DFT results

OFR2 predicts that Ta4IrZn3 intermetallic (Pmmm) (fixed Hf4IrZn3 cell) has a density of states within about 0.2 eV of the Fermi energy of 0.998 states/eV per atom.

r2SCAN+rVV10 predicts that C9Fe3O9Te2 (P-1) (pressure: 1 GPa) has an average volume per atom of 15 A^3/atom. Measurements on C9Fe3O9Te2 (P-1) at ambient pressure find a volume of 17.23 Å³/atom (diffraction).

r2SCAN predicts that the calcium manganese selenide Ca2MnSe3 (Cmcm) (spin-unpolarized) has an average volume per atom of 24 A^3/atom.

LDA gives the sodium zinc iodide NaZnI3 (C2/m) a calculated energy gap of 2.1 eV.

HSE06 gives ZnIn2 intermetallic (Fm-3m) an average volume per atom of 24 A^3/atom.

r2SCAN gives the strontium nickel oxide Sr3NiO4 (Pm-3m) (remark: not the ground state; doubtful) an electron effective mass of 1.35 m_0.

LDA predicts that Mg2ZnS2Se (I4mm) has a calculated smallest direct gap of 1.550 eV.

QSGW predicts that TiSiO4 (Cmmm) (fixed GeSiO4 cell) has a calculated smallest direct gap of 3.958 eV.

HSE06 predicts that Ti6CSb (R-3) has an average volume per atom of 16 A^3/atom.

SevenNet-l3i5 (machine-learned potential) predicts that Cu5Au5Sn2 intermetallic (P2) has an average volume per atom of 16 A^3/atom.

r2SCAN predicts that BaScB2O6 (R-3) (uniaxial strain ∥ [1-100]: +2%, transverse dimensions constant) (remark: doubtful: the cell may not be fully relaxed) has a density of states within about 0.2 eV of the Fermi energy of 0.514 states/eV per atom.

HSE06 predicts that CsK2AsO4 (I-42m) (ε_[110] = -1%, uniaxial) has a calculated energy gap of 5.2 eV.

rigid-ion Morse (force field) gives the barium tin titanium oxide Ba2SnTiO6 (Fm-3m) (ε_[110] = -4.5%, uniaxial) an average volume per atom of 13 A^3/atom.

WC gives the cobalt aluminum silicide Co2AlSi (Fm-3m) (AFM stacking of FM (001) layers) a magnetic moment per atom of 0.0 μB per atom.

PBEsol predicts that Ca2SiSe4 (Cmmm) (remark: without LO-TO splitting) has a highest-frequency Γ mode without LO–TO splitting of 362 cm-1.

r2SCAN+D3(BJ) gives HfPtSSe3 (Pm) an average volume per atom of 22 A^3/atom.